DFT results

According to r2SCAN meta-GGA, AlRuO4 [#113] has a current spin polarization P (maximized over direction) of 0.0 %, a maximum altermagnetic spin splitting of 0.00 eV, an average AM spin splitting of 0.000 eV and an altermagnetic (AM) stabilisation energy ΔE = min(E_non-AM) − min(EAM) of -2.3 meV per magnetic atom. According to r2SCAN meta-GGA, Zr2Pt2BeSi [Pmc21] has a total magnetic moment per atom of 0.00 Bohr magnetons per atom. According to r²SCAN+rVV10, RbCrI3 [#15] has a cell volume per atom of 37.8 Å^3/atom. As measured, RbCrI3 (C2) has a volume of 37.65 Å³/atom (diffraction). At the r²SCAN+rVV10 level, Ge3As2Te2 [#166] shows a ρ_calc of 5.71 g/cc, an E_compound − E_competing phases of 141 meV per atom, an atomisation energy per atom of 3.25 eV atom⁻¹ and a N(EF) of 0.20 per eV per atom.